Simulation summary

Task: estimate the PBE+D3(BJ) result for PbSnSb₂ [R3m, No. 160].
Answer: mean atomic volume 40.0 Å³/atom

Q: What does DFT-r2SCAN give for Au₂NiSn [F-43m, No. 216]?
A: The mean atomic volume is 16.8 Å³/atom.

Task: estimate the DFT (LDA) result for PbSi3C [C2/m] (at 8 GPa).
Answer: mean atomic volume 15.8 Å³/atom

Task: estimate the MACE-MPA-0 (machine-learned potential) result for CoNiO₂ [P4/mmm, No. 123] (remark: not the ground state).
Answer: mean atomic volume 9.9 Å³/atom

Q: What does PET-OMAD-S (machine-learned potential) give for Lu₂ScIn₉ [P-3m1, No. 164] (-0.8% isotropic strain within the (11-20) plane)?
A: The mean atomic volume is 22.7 Å³/atom.

Task: estimate the GFN1-xTB (tight binding) result for 2H-WSSe (remark: doubtful: it relaxed to a cell whose proportions differ from the given one's by over 8%).
Answer: mean atomic volume 17.8 Å³/atom

Task: estimate the rev-vdW-DF2 result for MoReS2Te2 [P3m1].
Answer: mean atomic volume 21.4 Å³/atom

Task: estimate the PBE+D3 result for Bi3Sb [Pm] (+2.25% uniaxial strain along [001]).
Answer: mean atomic volume 35.1 Å³/atom

Task: estimate the DFT-PBEsol result for Ru₂IrNi₂Al₅ [P4mm, No. 99].
Answer: mean atomic volume 12.7 Å³/atom

Q: What does PET-OMat-S (machine-learned potential) give for SiGe [P3m1, No. 156]?
A: The mean atomic volume is 22.0 Å³/atom.

Task: estimate the Stillinger-Weber (force field) result for Cd₄ZnSe₅ [I-4m2, No. 119] (ε_[001] = -0.8%, uniaxial).
Answer: mean atomic volume 26.5 Å³/atom

Task: estimate the vdW-DF-C09 result for rock-salt AgBr (input structure in space group P21/m).
Answer: mean atomic volume 22.9 Å³/atom
Experiment gives AgBr (Fm-3m) a volume of 24.04 Å³/atom (diffraction).

Task: estimate the PET-MAD-S 1.6 (machine-learned potential) result for CaSO₄ [F-43m, No. 216] (ε_[111] = +2%, uniaxial).
Answer: mean atomic volume 25.4 Å³/atom
As measured, unstrained CaSO4 (Cmcm) has a volume of 12.73 Å³/atom (diffraction).

Task: estimate the rev-vdW-DF2 result for Ge4SSeTe2 [Pm] (-1.6% biaxial strain in the (001) plane).
Answer: mean atomic volume 24.5 Å³/atom

Task: estimate the DFT-PBE result for CaMgF₄ [P4/mmm, No. 123].
Answer: mean atomic volume 12.2 Å³/atom

Task: estimate the DFT-PBEsol result for PtNi₃Si₄ [Pm, No. 6].
Answer: mean atomic volume 12.6 Å³/atom

Task: estimate the EAM (force field) result for Fe₅Co₃ [Im-3m, No. 229] (-1.5% isotropic strain within the (111) plane).
Answer: mean atomic volume 11.2 Å³/atom

Q: What does DFT-PBE give for CdPbTe₂ [P3m1, No. 156]?
A: The mean atomic volume is 41.9 Å³/atom.

Q: What does DFT-PBEsol give for Rb₂Mg₈YLuSb₈ [C2/m, No. 12]?
A: The mean atomic volume is 29.0 Å³/atom.

Q: What does PBE+D3(BJ) give for TiF₂Br₂ [Cmmm, No. 65] (+0.8% isotropic strain within the (010) plane)?
A: The mean atomic volume is 24.9 Å³/atom.

Q: What does DFT-r2SCAN give for YAlN₂ [P4/mmm, No. 123]?
A: The mean atomic volume is 12.1 Å³/atom.

Task: estimate the AIREBO (force field) result for C [Fd-3m, No. 227] (+1.5% isotropic strain within the (111) plane).
Answer: mean atomic volume 5.8 Å³/atom
Experimentally, unstrained C (Fd-3m) has a volume of 5.67 Å³/atom (diffraction).

Task: estimate the DFT-PBEsol result for Mg₄S₂SeTe [Imma, No. 74] (Imma ordering, 62% unlike pairs).
Answer: mean atomic volume 20.2 Å³/atom

Task: estimate the DFT-PBEsol result for HfNbTi₂Si₄ [Pmmm, No. 47].
Answer: mean atomic volume 15.3 Å³/atom